Calculated properties

Formula & Symmetry & Theory & Result & experiment \\
\hline
Y5BTe4 & I4 & r2SCAN+rVV10 & bare intraband plasma frequency ħω_p 3.27 eV; smallest principal value of unscreened ħω_p 3.02 eV; energy of the lowest plasmon mode 1.13 eV; width of the transparency window above the plasmon 0.00 eV; solar-weighted absorptance of an optically thick sample 65 %; T_vis of a 10 nm film 54 % & - \\
MgHfZn3 & Cmcm & DFT-r2SCAN & bare intraband plasma frequency ħω_p 4.19 eV; smallest principal value of unscreened ħω_p 2.83 eV; energy of the lowest plasmon mode 14.27 eV; plasmonic quality factor −ε1/ε2 at 633 nm 0.16; solar-weighted absorptance of an optically thick sample 37 %; T_vis of a 10 nm film 20 % & - \\
BaPd4B & P6/mmm & DFT-r2SCAN & bare intraband plasma frequency ħω_p 3.26 eV; smallest principal value of unscreened ħω_p 3.14 eV; energy of the lowest plasmon mode 20.30 eV; solar-weighted absorptance of an optically thick sample 47 %; T_vis of a 10 nm film 28 %; width of the hyperbolic region 0.00 eV & - \\
TiV3W2 & P-3m1 & DFT-r2SCAN & bare intraband plasma frequency ħω_p 2.80 eV; smallest principal value of unscreened ħω_p 2.31 eV; energy of the lowest plasmon mode 21.25 eV; solar-weighted absorptance of an optically thick sample 38 %; T_vis of a 10 nm film 13 %; width of the hyperbolic region 0.00 eV & - \\
In & I4/mmm & DFT-r2SCAN & bare intraband plasma frequency ħω_p 10.65 eV; smallest principal value of unscreened ħω_p 10.46 eV; energy of the lowest plasmon mode 11.11 eV; plasmonic quality factor −ε1/ε2 at 633 nm 2.7; solar-weighted absorptance of an optically thick sample 10 %; T_vis of a 10 nm film 14 % & plasma energy = 10.9 eV (unrestricted Drude plus two-Lorentz fit) \\
Hf2ZrRh3 & P4/mmm & DFT-r2SCAN & bare intraband plasma frequency ħω_p 4.55 eV; smallest principal value of unscreened ħω_p 3.31 eV; energy of the lowest plasmon mode 12.08 eV; plasmonic quality factor −ε1/ε2 at 633 nm 0.15; solar-weighted absorptance of an optically thick sample 41 %; T_vis of a 10 nm film 33 % & - \\
Sr2Rh2As & C2/c & DFT-r2SCAN & bare intraband plasma frequency ħω_p 1.69 eV; smallest principal value of unscreened ħω_p 1.16 eV; energy of the lowest plasmon mode 11.20 eV; solar-weighted absorptance of an optically thick sample 50 %; T_vis of a 10 nm film 32 %; width of the hyperbolic region 0.00 eV & - \\
ZrTa2Ga2 & P4/mbm & DFT-r2SCAN & bare intraband plasma frequency ħω_p 4.36 eV; smallest principal value of unscreened ħω_p 3.39 eV; energy of the lowest plasmon mode 18.94 eV; solar-weighted absorptance of an optically thick sample 47 %; T_vis of a 10 nm film 28 %; width of the hyperbolic region 0.00 eV & - \\
CaLa2SnN & P4/mmm & r2SCAN+rVV10 & bare intraband plasma frequency ħω_p 3.25 eV; energy of the lowest plasmon mode 6.93 eV; solar-weighted absorptance of an optically thick sample 59 %; T_vis of a 10 nm film 36 %; width of the hyperbolic region 0.00 eV; average interband ε₂ between 800 and 2500 nm 9.9 & - \\
Mg6ZnIn & P4/mmm & DFT-r2SCAN & bare intraband plasma frequency ħω_p 7.86 eV; energy of the lowest plasmon mode 11.35 eV; plasmonic quality factor −ε1/ε2 at 633 nm 2.6; solar-weighted absorptance of an optically thick sample 14 %; T_vis of a 10 nm film 22 %; width of the hyperbolic region 0.00 eV & - \\
BaAu6Si & R-3m & DFT-r2SCAN & bare intraband plasma frequency ħω_p 4.81 eV; smallest principal value of unscreened ħω_p 3.85 eV; solar-weighted absorptance of an optically thick sample 41 %; T_vis of a 10 nm film 21 %; width of the hyperbolic region 0.00 eV; average interband ε₂ between 800 and 2500 nm 24 & - \\
Li2CdGe & Fm-3m & DFT-r2SCAN & bare intraband plasma frequency ħω_p 6.43 eV; energy of the lowest plasmon mode 11.47 eV; solar-weighted absorptance of an optically thick sample 33 %; T_vis of a 10 nm film 8 %; average interband ε₂ between 800 and 2500 nm 7.7 & - \\
CaPd4AuSn2 & R-3m & DFT-r2SCAN & bare intraband plasma frequency ħω_p 5.47 eV; smallest principal value of unscreened ħω_p 3.72 eV; energy of the lowest plasmon mode 11.96 eV; plasmonic quality factor −ε1/ε2 at 633 nm 0.16; solar-weighted absorptance of an optically thick sample 38 %; T_vis of a 10 nm film 40 % & - \\
CaRhPdAs2 & I-4m2 & DFT-r2SCAN & bare intraband plasma frequency ħω_p 3.98 eV; smallest principal value of unscreened ħω_p 3.50 eV; energy of the lowest plasmon mode 14.17 eV; plasmonic quality factor −ε1/ε2 at 633 nm 0.09; solar-weighted absorptance of an optically thick sample 47 %; T_vis of a 10 nm film 39 % & - \\
Ir4CuAl5 & P4/mmm & DFT-r2SCAN & bare intraband plasma frequency ħω_p 4.00 eV; smallest principal value of unscreened ħω_p 3.95 eV; energy of the lowest plasmon mode 22.94 eV; plasmonic quality factor −ε1/ε2 at 633 nm 0.15; solar-weighted absorptance of an optically thick sample 45 %; T_vis of a 10 nm film 28 % & - \\
Sc5Rh6In & Cmmm & DFT-r2SCAN & bare intraband plasma frequency ħω_p 3.25 eV; energy of the lowest plasmon mode 11.80 eV; plasmonic quality factor −ε1/ε2 at 633 nm 0.35; solar-weighted absorptance of an optically thick sample 43 %; T_vis of a 10 nm film 40 %; width of the hyperbolic region 0.00 eV & - \\